Simulation summary

According to r²SCAN, HfN [P63/mmc, hexagonal] ((0001)-plane biaxial strain: -3%) has a theoretical energy band gap of 0.0 eV. In experiments on unstrained HfN (Fm-3m), the band gap is 0 eV (a metal, no gap). At the r²SCAN level, omeiite (OsAs2) shows an E_f of -0.3 eV per atom. According to DFT-LDA, Al4NbRu5 [P4/m] (+1.5% shear strain between [110] and [001]) has a theoretical energy band gap of 0.0 eV. According to r²SCAN, GaAlIn6S8 [Amm2, orthorhombic] ((010)-plane biaxial strain: -2.4%) has a distance from gallium to the furthest atom in its first coordination sphere of 2.290 angstrom and a strain along the (010) plane normal of 3.054 %. At the GGA-PBEsol level, CrMoB4 [P6/mmm, hexagonal] (uniaxially strained by +1.5% along [1-100]) shows a net spin moment of 0.0 μ_B/atom. According to GGA-PBEsol, 14H-SiC [P3m1] has a cell volume per atom of 10 Å^3/atom. In the lab, it shows a volume of 10.35 Å³/atom (diffraction). At the SevenNet-0+D3(BJ) (machine-learned potential) level, ScInO3 [C2/m, monoclinic] shows a lowest zone-centre optic mode frequency (negative when imaginary) of 50.08 cm-1. At the rev-vdW-DF2 level, MoTaSe2Te2 [P-6m2, hexagonal] (uniaxially strained by +2.4% along [1-100]) shows a lattice parameter along the a axis of 3.543 angstrom, a unit-cell parameter c of 13.36 angstrom, a crystallographic density D_x of 8.011 g cm⁻³, a mean NN distance of 2.669 angstrom, a minimum first-shell coordination distance d_min of Mo of 2.723 angstrom and a distance from molybdenum to the furthest atom in its first coordination sphere of 2.740 angstrom. According to GGA-PBE, corundum-type Ti2O3 [R-3c, rhombohedral] (remark: doubtful) has a density of states within about 0.2 eV of the Fermi energy of 0.405 states/eV per atom. At the GGA-PBE level, AlCo2Ti [P4/mmm, tetragonal] shows a lattice parameter along the a axis of 2.946 angstrom, a unit-cell parameter c of 5.769 angstrom, a crystallographic density D_x of 6.393 g cm⁻³, a mean NN distance of 2.532 angstrom, a minimum first-shell coordination distance d_min of Al of 2.536 angstrom and a distance from aluminum to the furthest atom in its first coordination sphere of 2.536 angstrom. According to GGA-PBEsol, K2O6IBr [Cm] has a bulk elastic modulus of 24 GPa. At the r²SCAN level, NiPt3GeSi3 [Pm, monoclinic] (uniaxially strained by +3% along [001]) shows a lattice parameter along the a axis of 5.474 angstrom, a b-axis lattice constant of 3.520 angstrom, a unit-cell parameter c of 6.152 angstrom, a crystallographic density D_x of 11.22 g cm⁻³, a mean NN distance of 2.410 angstrom and a minimum first-shell coordination distance d_min of Ge of 2.438 angstrom. According to PBE+U, VCuNa4O5 [Cmcm, orthorhombic] has a lattice parameter along the a axis of 9.634 angstrom, a b-axis lattice constant of 5.798 angstrom and a unit-cell parameter c of 10.27 angstrom. According to GFN1-xTB (tight binding), InAuAl2P4 [Pmm2] (remark: without LO-TO splitting) has a maximum zone-center phonon frequency (no LO-TO splitting) of 410 cm-1. According to GGA-PBEsol, a two-dimensional crystal of MgH2O2 has an ionization potential (IP) of 4.5 eV. According to GGA-PBEsol, bct C [I4/mmm, tetragonal] has an arithmetic mean of the Voigt and Reuss shear moduli of 423.5 GPa, an E_Hill of 949.1 GPa, an elastic tensor component C11 of 951.4 GPa, an elastic tensor component C12 of 182.5 GPa and an elastic tensor component C13 of 67.99 GPa. Experimentally, C (diamond, Fd-3m) has a shear modulus of 532.6 GPa (single crystal, GHz-ultrasonic interferometry) and a Young's modulus of 1000 GPa (type IIa).